Calculated properties

[HSE06] Ga2AlSbAs2 (P3m1), (11-20) surface, 8.2 Å film: computed direct gap Eg,dir = 1.831 eV
[HSE06@PBE] GeSi5N8 (No. 6), C_N defect (site 8 of 8), site fraction 1/16: computed largest spacing between adjacent energy levels near the Fermi level = 2.852 eV, computed energy gap between occupied and unoccupied states = 1.994 eV, total magnetic moment per cell = 1 Bohr magnetons, maximum atom-resolved spin moment = 0.234 Bohr magnetons
[rev-vdW-DF2] dithallium oxide (Tl2O) (No. 166): cell volume per atom = 23.3 Å³ per atom [experiment: volume = 22.51 Å³/atom (diffraction)]
[BLYP] triclinic Mn4Al11, Cr_Mn defect (site 1 of 2), site fraction 1/8 (remark: doubtful: the moment doesn't fit the electron count, so bands are partly filled on this k-mesh): total magnetic moment per cell = 3.109 Bohr magnetons, maximum atom-resolved spin moment = 1.187 Bohr magnetons